With DFT-PBEsol, we obtain for ordered Y3Sc0.5In0.5N4 (space group R-3m) (-2% (10-10) biaxial strain) a strain energy Es of 13.76 meV/atom and an average in-plane stress (σxx + σyy)/2 (tensile > 0) of -8.153 GPa. With PET-OMat-S (machine-learned potential), we obtain for La2Ni5Cu5 (space group Amm2) a shear modulus (VRH average) of 48.66 GPa and a modulus of elasticity (Hill average) of 128.0 GPa. Calculations on CoAuCu (space group P3m1) (at 5 GPa) with DFT-PBE yield a volumetric strain of -2.966 %. With rVV10, we obtain for an atomically thin sheet of CaSn3O4 (cell parameters taken from PbSn3O4) (remark: doubtful) a conduction band minimum below the vacuum level of 3.80 eV. With DFT-PBE, we obtain for a sheet of CdF2 an E_vac − E_VBM of 8.83 eV. With DFT-PBE, we obtain for TiAuLi2 (space group P4/mmm) a N(E) within ~0.2 eV of EF of 0.711 states/eV per atom, an average band velocity magnitude at EF of 2.999 10⁵ m/s, a degree of spin polarisation around EF of -3.81 % and a highest spin moment of any atom of 1.067 Bohr magnetons. Calculations on 2H-ZnS (ε_[0001] = +2.25%, uniaxial) with Stillinger-Weber (force field) yield a strain energy Es of 1.943 meV/atom and a uniaxial stress σ (positive in tension) of 1.417 GPa. With DFT-r2SCAN, we obtain for Ba2CuWO6 (space group I4/m) (remark: doubtful: it includes the strain energy of another functional's geometry) an E_f of -2.51 eV per atom. Calculations on ordered W0.5Mo0.5S2 (space group P-6m2) with rVV10 yield a crystal density of 6.081 g/cm3, a ⟨dNN⟩ of 2.438 Å, a cell length a of 3.214 Å, a unit cell dimension c of 12.45 Å and an average nearest-neighbor distance at the 3-coordinate S site of 2.438 Å. Calculations on LiBaAs (space group P-6m2) (+1.2% (0001) biaxial strain) with DFT-PBEsol yield a strain energy Es of 2.164 meV/atom and an average in-plane stress (σxx + σyy)/2 (tensile > 0) of 1.099 GPa. Calculations on Cs3Mn2F7 (space group I4/mmm) with PBE+U yield a highest spin moment of any atom of 4.670 Bohr magnetons. With DFT-HSE06, we obtain for chalcopyrite ZnSnSb2 a computed band gap of 0.59 eV. Experimentally, it has a band gap of 0.4 eV (chalcopyrite). Calculations on ordered Si0.25Ge0.75 (space group P-6m2) with SCAN yield a cell volume per atom of 22.1 Å³ per atom. Calculations on CsCl-type ZnPd with DFT-r2SCAN yield a cell volume per atom of 14.0 Å³ per atom. When ZnPd (P4/mmm) is measured, the volume is 14.06 Å³/atom (diffraction). Calculations on ordered GaTe0.25Se0.75 (space group P3m1) (under 3 GPa) with PBE+D3(BJ) yield a cell length a of 3.790 Å, a unit cell dimension c of 30.85 Å, a crystal density of 5.567 g/cm3, a ⟨dNN⟩ of 2.460 Å, a minimum first-shell distance around Se of 2.472 Å and a longest Se bond length in the first coordination shell of 2.479 Å. With DFT-PBE, we obtain for V2ZrTi2N5 (space group Cm) a N(E) within ~0.2 eV of EF of 0.618 states/eV per atom. Calculations on Li3HgB4C4 (space group P2/m) with DFT-PBE yield a N(E) within ~0.4 eV of EF of 0.188 states/eV per atom. With DFT-PBE, we obtain for SnSiC2 (space group P-4m2) (+1.6% uniaxial strain along [100]) a direction-averaged hole mass mh (harmonic mean) of 0.369 m0, a strain energy Es of 3.056 meV/atom and a uniaxial stress σ (positive in tension) of 4.788 GPa. Calculations on BaSrZrSnO6 (space group P4/mmm) with DFT-PBEsol yield a cell volume per atom of 14.1 Å³ per atom. Calculations on HfMoN2 (space group P-6) with PW91 yield a N(E) within ~0.4 eV of EF of 0.210 states/eV per atom. Calculations on Bi2PbTiO6 (space group Pmm2) with PBE0 yield a computed band gap of 3.11 eV. With optB88-vdW, we obtain for CdHgSe2 (space group P3m1) (+1.2% uniaxial strain along [1-100]) a cell volume per atom of 30.7 Å³ per atom. With DFT-PBE, we obtain for SbVAs2Br2 (space group P-6m2) a computed band gap of 0.00 eV. With PBE+D3(BJ), we obtain for CdSnS3 (space group R3m) a N(E) within ~0.2 eV of EF of 0.238 states/eV per atom. With DFT-PBEsol, we obtain for SrBiSbO6 (space group P312) (under 10 GPa) an εs of 10.3. Calculations on ordered MoTe1.75S0.25 (space group Cm) with rev-vdW-DF2 yield an E_f of -0.33 eV per atom. With PW91, we obtain for ordered Si0.5Ge0.5 (space group Pmma) (-1.2% (100) biaxial strain) a computed band gap of 0.26 eV. As measured, Si0.5Ge0.5 (alloy, amorphous) has an optical gap of 1.43 eV (film, hydrogenated a-Si,Ge:H, about 50 at.% Ge, magnetron sputtered, Tauc plot). Calculations on CoPt3SiGe3 (space group Pm) with DFT-PBEsol yield a cell volume per atom of 14.9 Å³ per atom. Calculations on willemite-II Si3N4 (space group I-43d) with PET-OMat-S+D3(BJ) (machine-learned potential) yield a cell volume per atom of 9.6 Å³ per atom. In the lab, Si3N4 (P63/m) shows a volume of 10.39 Å³/atom (150 K, diffraction). Calculations on TiCrAlC (space group P-3m1) (+2% (0001) biaxial strain) with DFT-PBE yield a N(E) within ~0.2 eV of EF of 0.475 states/eV per atom, a strain energy Es of 10.15 meV/atom and an average in-plane stress (σxx + σyy)/2 (tensile > 0) of 6.328 GPa. With PET-OMat-S+D3(BJ) (machine-learned potential), we obtain for SnPtS4 (space group P3m1) an E_f of -0.50 eV per atom. Calculations on In2S3 (space group R-3c) (+1% (10-10) biaxial strain) with rev-vdW-DF2 (remark: doubtful: the gap is so narrow that the bands may be crossed or inverted) yield a computed lowest direct bandgap of 0.247 eV. Measurements on unstrained In2S3 (β, tetragonal, spinel type, I41/amd) find a smallest direct gap of 2.03 eV.